compound; symmetry; system; experiment; theory; remark; result
Fe2CoNi (110) surface; P4/mmm; 8.2 Å film; -; PBE; -; work function 4.71 eV
CsCl; -; (001) film, about 14 Å thick, with Ag for the outermost Cs; -; HSE06; -; electron affinity 4.31 eV
B20 NiSi (001) surface; P2_13; 11.3 Å film; NiSi (Pnma): work function 4.84 eV (approximate value); r2SCAN; -; work function 4.79 eV
dhcp Al; -; lead substitutional (site 1 of 2), under +2% of biaxial strain in the (0001) plane, 1 in 36; -; PBEsol; -; substitution energy 1.28 eV
MgCdTe2 (11-20) surface; P3m1; 4.6 Å film; -; LDA; -; calculated smallest direct gap 2.487 eV
Ca3In2As4; Pnnm; neutral arsenic vacancy (7-fold site), 36-atom cell; -; PBEsol; -; "mean outward shift of the defect site's first shell of neighbours 0.009 Å; largest shift of a host atom 0.364 Å"
K2PtC2; -; (11-20) thin film, about 10 Å thick (on the ordered crystal's own axes), with Cs for the outermost K; -; PBEsol; -; calculated smallest direct gap 0.871 eV
wurtzite BP; -; neutral copper interstitial, 36-atom cell; -; PBE; -; largest shift of a host atom 0.076 Å
InAl3O6; Cm; N substituting for O (site 4 of 6), 16.7% N; -; PBEsol; -; "calculated widest gap near the Fermi level 2.812 eV; calculated gap between filled and empty levels 0.000 eV"
1T-HfSe2; P-3m1; -; a = 3.748, c = 6.159 Å (octahedral coordination), density 7.46 g/cm³; PBE+D3(BJ); -; "lattice constant a 3.713 Å; lattice constant c 6.081 Å; density 7.696 g/cm³; mean distance to the nearest neighbour 2.666 Å; mean distance from Se to its 3 nearest neighbours 2.666 Å"
Hf2TiCN2; P3m1; -; -; r2SCAN; -; "lattice constant a 3.175 Å; lattice constant c 7.689 Å"
AgMg2; P6_3/mmc; -; -; r2SCAN; -; volume 20.3 Å³ per atom
KBBF (KBe2BO3F2); -; silicon at the boron position, 1 in 4; undoped KBe2BO3F2 (R32): optical gap 8.43 eV (UV absorption edge); revPBE; -; "calculated widest gap near the Fermi level 2.434 eV; calculated gap between filled and empty levels 2.054 eV"
ZrNbN2; P-6m2; -; -; PBE; -; "lattice constant a 3.070 Å; lattice constant c 5.571 Å; density 7.746 g/cm³; mean distance to the nearest neighbour 2.237 Å; shortest distance between two atoms 2.218 Å"
NiRhAs2Se6; C2; -; -; r2SCAN+rVV10; -; density of states within about 0.4 eV of the Fermi level 0.458 states/eV per atom
Al3Sb2P (100) surface; I-4m2; 8.5 Å film; -; PBE; -; electron affinity 4.16 eV
SnPbS2; -; (110) thin film, about 12 Å thick ({100} on the underlying cubic axes), with Mg for the outermost Pb; -; HSE06@PBE; -; ionization potential 4.46 eV
GaAlN2; Pmn2_1; -; -; PBE; -; volume 11.2 Å³ per atom
La3ScO6; R3; -; -; HSE06; -; calculated band gap 5.53 eV
Hf3ZrSe8; P-3m1; iodine at the selenium position (site 3 of 4), 1 in 24; -; PBE+D3(BJ); doubtful; "net spin moment of the cell 0.354 μB; largest spin moment on one atom 0.064 μB"
Ga3PAsSb (100) surface; Imm2; 10.1 Å film; -; LDA; -; electron affinity 4.45 eV
Pd; Fm-3m; -; -; PBE+SOC; -; "density of states within about 0.2 eV of the Fermi level 2.046 states/eV per atom; mean Fermi velocity 2.896 10⁵ m/s"
Sr4Bi2O; I4/mmm; -; -; MACE-MPA-0+D3(BJ) (machine-learned potential); -; volume 30.8 Å³ per atom
Pt2Al3 (10-10) surface; P-3m1; 14.6 Å film; -; rSCAN; -; density of states within about 0.2 eV of the Fermi level 0.224 states/eV per atom
In2TeSe; R3m; sheet, 1 layer; -; PBE+D3(BJ); doubtful; electron affinity 4.16 eV
Ge3Si3P4As2; Cm; free-standing 2D crystal, 1 layer; -; PBE+D3(BJ); -; cleavage energy 0.42 J/m²
C40 NbSi2; -; -; formation enthalpy -32.1 kcal/mol (298 K); PET-OMAD-S (machine-learned potential); -; energy of formation -0.66 eV per atom
In3Ga2P3As2; R3m; (11-20) surface, 6.1 Å film; -; LDA; -; ionization potential 5.27 eV
Mo2As2O; R-3m; -; -; PBE; doubtful: it includes the strain energy of another functional's geometry; energy of formation -0.15 eV per atom
Sn2SiGe3; Cm; -; -; PET-OMat-S (machine-learned potential); without LO-TO splitting; top optical phonon 357 cm⁻¹
ZnCdGeSiO6; R3; -; -; PBEsol; -; "calculated widest gap near the Fermi level 2.438 eV; calculated gap between filled and empty levels 2.438 eV"
Li4BaN2 (110) surface; I4_1/amd; 4.1 Å film; -; PBE; -; ionization potential 2.17 eV